Computed values

In2Ga3Sb5 (R3m); MACE-MPA-0 (machine-learned potential); single-crystal elastic constant C44: 18.45 GPa; Hill-averaged Poisson ratio: 0.295; calculated Vickers hardness (empirical relation): 3.238 GPa; longitudinal wave speed c_L in a polycrystal: 3.703 km s⁻¹; transverse elastic wave velocity in the polycrystal: 1.996 km s⁻¹; Θ_D (elastic): 208.2 K
NaLiI6O16 (P-4), -0.8% biaxial strain in the (100) plane; PET-OMat-S (machine-learned potential) (remark: doubtful: the cells may differ in a second way, such as a distortion that only some of them made, so their differences needn't come from the stated change); volume per atom: 16 Å3/atom
Co2Pt3Ni (C2/m), -1.5% biaxial strain in the (001) plane; EAM (force field); energy relative to the unstrained structure: 3.996 meV/atom; mean in-plane normal stress in the tension-positive convention: -3.380 GPa
hexagonal hafnium diboride, +3% uniaxial strain along [0001]; PET-OMat-S (machine-learned potential); volume per atom: 10 Å3/atom [experiment: unstrained HfB2 (P6/mmm): volume 9.90 Å³/atom (diffraction)]
CrB-type strontium monosilicide (Cmcm), +2.4% biaxial strain in the (100) plane; PBE; DOS within ~0.2 eV of E_F: 0.375 states/eV per atom; energy relative to the unstrained structure: 7.982 meV/atom; mean in-plane normal stress in the tension-positive convention: 1.831 GPa
Hg3ZnSe4 (P3m1); Stillinger-Weber (force field) (remark: without LO-TO splitting); highest phonon wavenumber at q = 0 (without LO–TO splitting): 311 cm-1
rutile titanium dioxide (P42/mnm), -1% uniaxial strain along [100]; PBEsol (remark: without LO-TO splitting); highest phonon wavenumber at q = 0 (without LO–TO splitting): 797 cm-1 [experiment: unstrained TiO2 (rutile, P42/mnm): highest zone-centre phonon 826 cm⁻¹ (single crystal, B2g mode)]
Hg2SeTe (P3m1); PET-OMat-S (machine-learned potential); heat of formation: -0.2 eV per atom
WMoRu6 (P-6m2), -2% biaxial strain in the (0001) plane; PBE; DOS within ~0.2 eV of E_F: 0.965 states/eV per atom
VNbSe4 (P-6m2), +0.8% biaxial strain in the (0001) plane; PBE+D3(BJ); DOS within ~0.2 eV of E_F: 0.577 states/eV per atom; spin polarisation near the Fermi level: -17.86 %; max. atomic spin moment m_s: 0.912 μB; energy relative to the unstrained structure: 1.247 meV/atom; mean in-plane normal stress in the tension-positive convention: 1.450 GPa
BaCaAl7Ga (P2), +2% biaxial strain in the (010) plane; PBE (remark: doubtful); smallest first-neighbour distance of calcium: 3.388 angstrom
α-iron; PBE; bulk elastic modulus: 192 GPa [experiment: bulk modulus 170 GPa (α)]
TiWO5 (Pmm2); r2SCAN (remark: doubtful: it includes the strain energy of another functional's geometry); heat of formation: -2.6 eV per atom
rock-salt SnSe (Fm-3m); PBEsol; Hill-averaged shear modulus G_H: 32.62 GPa; Hill Young's modulus E_H: 82.03 GPa; single-crystal elastic constant C11: 147.9 GPa; single-crystal elastic constant C12: 10.57 GPa; single-crystal elastic constant C44: 18.79 GPa; Hill-averaged Poisson ratio: 0.257 [experiment: SnSe (Pnma): Poisson's ratio 0.37 (ultrasonic pulse echo); SnSe (α, Pnma): shear modulus 16 GPa, Young's modulus 39 GPa]
NaMgAs (P4/nmm), -1% uniaxial strain along [100]; PBEsol; lowest optical-branch frequency at the BZ center (negative for an imaginary mode): 89.47 cm-1
TaNbC2 (P-6m2); PBE; heat of formation: -0.5 eV per atom
α-bismuth ferrite, at 7.5 GPa; SevenNet-l3i5 (machine-learned potential) (remark: without LO-TO splitting); highest phonon wavenumber at q = 0 (without LO–TO splitting): 552 cm-1 [experiment: BiFeO3 (rhombohedral R3c) at ambient pressure: highest zone-centre phonon 525 cm⁻¹ (bulk sample, E mode, Raman spectroscopy)]
WMoS4, sheet; PBE0@PBE; calculated minimum vertical band gap: 2.971 eV
Nd2CuS4 (I4/mmm); SevenNet-0 (machine-learned potential); single-crystal elastic constant C44: 14.17 GPa; Hill-averaged Poisson ratio: 0.384; longitudinal wave speed c_L in a polycrystal: 4.861 km s⁻¹; transverse elastic wave velocity in the polycrystal: 2.107 km s⁻¹; Θ_D (elastic): 255.8 K
tin disulfide (SnS2) (Fd-3m); PET-OMat-S (machine-learned potential); volume per atom: 24 Å3/atom
CrTi4NbN6 (P-3m1), +1% uniaxial strain along [0001]; LAK; magnetic moment per atom: 0.2 μ_B/atom
Sr2MnO3 (Immm); PBE; magnetic moment per atom: 0.6 μ_B/atom
WTi4C5 (R-3m), +3% biaxial strain in the (10-10) plane; GFN1-xTB (tight binding); volume per atom: 10 Å3/atom
SiIn (I-4m2), at 0.5 GPa; PBEsol; volume per atom: 20 Å3/atom